First-principles data

Sc2Ta2W3Re2 intermetallic (I4mm, #107) by r²SCAN+rVV10 (remark: the magnetic order is undecided) => maximum local moment m_max 0.53 μB, magnetization 0.06 T, absolute value of the spin polarization at E_F 8 %, energy by which FM order is favored over the best competing order 0.0 meV per magnetic atom
LaCrN3 (C2/c) by MS2 => volume 15.6 A^3/atom
antimony sesquioxide (Pnma, #62) by HSE06+D3 => ΔH_f -1.27 eV per atom [expt.: Sb2O3 (cubic, Fd-3m): formation enthalpy = -1.484 eV/atom (298 K)]
Ag2MgSiTe4 (I-4, #82) by HSE06 with spin-orbit coupling => E_g,dir − E_g (HSE06+SOC) 0.00 eV, HSE06 energy gap without minus with spin-orbit interaction 0.22 eV
Hf2Au (P63/mmc) by r2SCAN => bulk elastic modulus 124 GPa
LuSc2WRu4 intermetallic (P4/mmm, #123), (111) surface plane by r2SCAN => surface energy 2.43 J/m²
titanium niobium nitride Ti2NbN4 (P-3m1, #164), (0001) surface plane by r2SCAN (remark: on (0001), O next to Ti, H to N and Ti) => dissociation barrier of adsorbed H2O (r2SCAN) 0.20 eV, r2SCAN transition-state energy for H2O dissociation -0.02 eV
europium cobalt phosphide EuCo2P2 (I4/mmm, #139) by r2SCAN => calculated density 7.15 g/cc, signed distance to the hull of all other phases (positive above) -81 meV atom⁻¹, cohesive energy 4.59 eV per atom, total density of states (TDOS) at E_F 0.63 per eV per atom
hafnium tantalum carbide Hf3Ta2C5 (Immm, #71) by r2SCAN => modulus of rigidity (G) 219 GPa, elastic modulus (E) 523 GPa
BaGdB3C3 (Cmce, #64) by r2SCAN => maximum local moment m_max 6.97 μB, magnetization 0.00 T, absolute value of the spin polarization at E_F 0.00 %, energy by which FM order is favored over the best competing order -19 meV per magnetic atom
Ti33Ge2Si13 (I422) by r2SCAN => volume 15.7 A^3/atom
Ag2CrS2F (P-3m1, #164) by r2SCAN => calculated density 5.92 g/cc, signed distance to the hull of all other phases (positive above) 202 meV atom⁻¹, cohesive energy 3.53 eV per atom
beta-tungsten monoboride by r2SCAN => modulus of rigidity (G) 209 GPa, elastic modulus (E) 525 GPa [expt.: Young's modulus = 608 GPa (β, orthorhombic Bf CrB-type)]
Zn4Be3Si3O12 (P-43n, #218) by r2SCAN => calculated energy band gap 3.86 eV
SrY2HfSe6 (C2/m) by r²SCAN+rVV10 => total magnetic moment per atom 0.00 μB/atom
Ag2Nb3O7F3(010) surface (Cc, #9) by HSE06, with the vacuum from r²SCAN+rVV10 => depth of the HSE06 conduction band edge below the vacuum level at the most stable surface 4.83 eV
Cs2Li5SbTe2 (I4/mmm, #139) by HSE06+D3 => volume 25.2 A^3/atom
manganese indium oxide Mn2In2O7 (Fd-3m, #227) by r²SCAN+U => maximum local moment m_max 2.68 μB, magnetization 0.61 T, energy by which FM order is favored over the best competing order 13 meV per magnetic atom
niobium oxide phosphate (P4/n, #85) by the study of doping limits (r²SCAN+rVV10, against HSE06's band edges) => upper limit of the Fermi level under n-type doping, measured down from the CBM -0.69 eV
bismuth copper ruthenium sulfide BiCuRuS4 (P2_1, #4) by HSE06+D3 => ΔH_f -0.43 eV per atom
Ba3Ge8Si4O27 (C2, #5) by HSE06 => calculated smallest direct gap 5.54 eV, calculated band gap with SOC 5.54 eV, calculated density 4.73 g/cc, signed distance to the hull of all other phases (positive above) 9 meV atom⁻¹
KAgV2O6 (C2/c) by r2SCAN => ΔH_f -2.22 eV per atom
YHf2ZrN4 (P63/mmc) by r2SCAN => calculated density 9.96 g/cc, cohesive energy 7.17 eV per atom, total density of states (TDOS) at E_F 0.226 per eV per atom
Cu2AuPS4 (I-42m, #121) by the study of doping limits (r²SCAN, against HSE06's band edges) => upper limit of the Fermi level under n-type doping, measured down from the CBM 1.83 eV
potassium hafnium tantalum carbide KHf2Ta7C9 (P4/mmm, #123) by r2SCAN (remark: the magnetic order is undecided) => maximum local moment m_max 0.07 μB, magnetization 0.03 T, absolute value of the spin polarization at E_F 4 %
Sr6Mn2TiGe3O18 (Pmmm, #47) by r2SCAN => volume 11.1 A^3/atom
ordered Mg0.2Zn0.8S (Imm2, #44), ion: Mn2+ by a hybrid's calculation of manganese's light (HSE06 ΔSCF on r²SCAN+U's structure, scaled to measurement) => luminescence energy of divalent manganese 1.5 eV
cesium lanthanum bismuth telluride Cs5LaBi4Te10 (C2/m, #12) by r²SCAN+rVV10 => calculated energy band gap 1.44 eV
Cu2HgGeTe2S2 (Fmm2) by r²SCAN+rVV10 => calculated density 6.29 g/cc, signed distance to the hull of all other phases (positive above) 80 meV atom⁻¹, cohesive energy 3.22 eV per atom, total density of states (TDOS) at E_F 0.02 per eV per atom
protactinium copper silicide PaCuSi (P6_3/mmc, #194) by r2SCAN => volume 18.2 A^3/atom
ditungsten trinitride (R-3m, #166) by r2SCAN => ΔH_f -0.12 eV per atom
LiReN2 (P63/mmc) by HSE06 => ΔH_f -0.56 eV per atom